First-principles data

crystal	space group	system	theory	remark	result	lab value
stannite-type copper cadmium tin selenide	-	-	r2SCANh	-	volume per atom 24 Å^3/atom	volume 24.26 Å³/atom (diffraction)
ZB indium phosphide	-	on the r2SCAN+rVV10 structure	r2SCAN+rVV10 with independent particles and r2SCAN+rVV10's gap	at long wavelengths	refractive index (RI) 3.14; birefringence 0.000	refractive index 3.22 (at 1239 nm)
Ti2SnC MAX phase	P63/mmc	-	optB86b-vdW	-	enthalpy of formation -0.8 eV atom⁻¹	-
L12 ScRh3	-	-	vdW-DF2	-	total magnetic moment per atom 0.0 Bohr magnetons per atom	-
wittichenite BiCu3S3	-	-	optB88-vdW	-	volume per atom 19 Å^3/atom	volume 19.26 Å³/atom (diffraction)
argyrodite Ag8GeS6	-	on the r2SCAN structure	PBE0	-	calculated bandgap 2.2 eV	band gap 1.4 eV (single crystal)
colquiriite-type LiSAF	-	-	r2SCANh	-	elastic stiffness c33 107 GPa; elastic stiffness c44 46.5 GPa; elastic stiffness c66 33.2 GPa	-
boron nitride	#216	-	r2SCAN meta-GGA	-	clamped-ion dielectric permittivity ε(∞) 4.45	electronic permittivity 4.5 (zincblende)
body-centered cubic silver phosphate	-	-	r2SCAN meta-GGA	-	calculated lowest direct bandgap 0.72 eV	-
C15 TaV2	-	-	rVV10	-	spin moment at the Ta site 0.00 μB; spin moment at the V site 0.00 μB	-
Ga2Sn2S5	#33	-	DFT-LDA	-	volume per atom 22 Å^3/atom	volume 23.33 Å³/atom (diffraction)
YAu2	#139	-	DFT (PBE)	-	a-axis length 3.750 Å; c-axis length 9.076 Å	a = 3.691, c = 8.959 Å (MoSi2 type)
Y5Pb3	#193	-	PBE0	-	a-axis length 9.016 Å; c-axis length 6.646 Å	-
Cs2PdSe8	#142	-	r2SCAN0	-	calculated bandgap 3.0 eV	-
triiron silicide	#225	-	DFT-LDA	-	volume per atom 10 Å^3/atom	volume 11.24 Å³/atom (diffraction)
wurtzite beryllium oxide	-	-	B3LYP	-	enthalpy of formation -3.1 eV atom⁻¹	formation enthalpy -608.35 kJ/mol, or -3.1526 eV/atom (bromellite, 298.15 K)
scheelite-type PbWO4	I41/a	on the r2SCAN structure	AFQMC	in a supercell of 12 atoms, carried to the infinite crystal by the RPA	volume per atom 15 Å^3/atom	volume 14.91 Å³/atom (diffraction)
fcc cesium	-	-	HSEsol	-	a-axis length 7.716 Å	-
rock-salt niobium carbide	#225	-	optB86b-vdW	-	zone-center TO phonon frequency 530 cm^-1	zone-centre TO phonon 17 THz (zone-centre optical mode, TO and LO not distinguished)
cubic hafnium(IV) nitride	#220	-	BLYP	-	volume per atom 11 Å^3/atom	volume 10.75 Å³/atom (diffraction)
rhombohedral bismuth ferrite	#161	-	revTPSS	in its own antiferromagnetic order	total magnetic moment per atom 0.0 Bohr magnetons per atom	BiFeO3 (perovskite): saturation moment per atom 0.01 μB (in a saturating field, 5 K, weak ferromagnetism of canted antiferromagnet, epitaxial film, SQUID magnetometry)
1T-vanadium diselenide	-	-	BEEF-vdW	the same as without the splitting, since it is a metal in BEEF-vdW	highest zone-centre mode frequency (LO/TO splitting included) 305 cm^-1	-
indium fluoride	#167	-	DFT (PBE)	-	a-axis length 5.586 Å; c-axis length 14.566 Å	a = 5.41, c = 14.377 Å (diffraction)
Ba2CuTeO6	C2/m	-	HSE06 hybrid DFT	-	spin moment at the Cu site 0.74 μB	-